Computed values

Compound  Symmetry  System  experiment  Theory  Remark  Result
Pd9Ni2Au  P4/mmm  at 12 GPa  -  mBEEF  -  net spin moment 0.37 μB per atom
alpha-niobium(IV) oxide  I4$_{1}$/a  +1% biaxial strain in the (001) plane, other dimensions held  -  r²SCAN  without LO-TO splitting  highest phonon wavenumber at q = 0 (without LO–TO splitting) 759 cm⁻¹
Mo2O2ICl7  P1  at 2 GPa  -  r2SCAN+rVV10  doubtful  hole effective mass (harmonic mean over directions) 2.845 m₀
Sc3Ir2Zn  P4/mmm  -  -  PET-OMat-S (machine-learned potential)  -  elastic stiffness coefficient c$_{44}$ 78.25 GPa; Hill-averaged Poisson ratio 0.310; v$_{L}$ (polycrystal) 4.554 km s⁻¹; isotropic aggregate V$_{S}$ 2.391 km s⁻¹; Debye temperature from elastic wave velocities 307.3 K
MgTe$_{2}$O$_{5}$  C2/c  -  -  SevenNet-l3i5+D3(BJ) (machine-learned potential)  -  lowest optical-branch frequency at the BZ center (negative for an imaginary mode) 54.17 cm⁻¹
Ru4NiGe5  C2/m  -  -  LDA  doubtful: it includes the strain energy of another functional's geometry  formation energy from the elements -0.19 eV/atom
ordered Cd$_{0.6}$Zn$_{0.4}$S$_{0.2}$Te$_{0.8}$  Cm  -  -  HSE12s  -  calculated band gap E$_{g}$ 1.67 eV
Cr2CdC  R3m  -  -  MACE-MPA-0 (machine-learned potential)  -  lowest optical-branch frequency at the BZ center (negative for an imaginary mode) 73.84 cm⁻¹
Ca2MnO4  I4/mmm  -  -  r2SCAN+SOC  not the ground state  net spin moment 0.43 μB per atom
Cd5ZnSSe5  P3m1  -3% biaxial strain in the (0001) plane, other dimensions held  -  PBEsol  doubtful: two programs disagree under PBEsol  E$_{strain}$ 19.58 meV atom⁻¹
platinum(IV) selenide  R-3m  -  PtSe2 (P-3m1): volume 20.18 Å³/atom (diffraction)  r2SCAN+rVV10  -  atomic volume 22.1 Å^3/atom
VNa$_{3}$Te$_{4}$  R3m  at 6 GPa  -  LDA  -  atomic volume 23.6 Å^3/atom
Pt$_{2}$ZrVS$_{8}$  P3m1  at 1.5 GPa  -  HSE06+D3(BJ)  -  largest local spin magnetic moment μ$_{spin}$ 1.264 μ_B
ordered Cd$_{0.2}$Hg$_{0.8}$Se$_{0.2}$Te$_{0.8}$  Imm2  -3% biaxial strain in the (001) plane  -  r²SCAN  -  atomic volume 33.4 Å^3/atom
Nb2O5  Pmma  -  Nb2O5 (phase not stated): formation enthalpy -1901 kJ/mol, or -2.815 eV/atom (298 K)  MACE-MPA-0 (machine-learned potential)  -  formation energy from the elements -2.68 eV/atom
MgAuSb  F-43m  +2% biaxial strain in the (001) plane, other dimensions held  -  PBEsol  without LO-TO splitting  highest phonon wavenumber at q = 0 (without LO–TO splitting) 187 cm⁻¹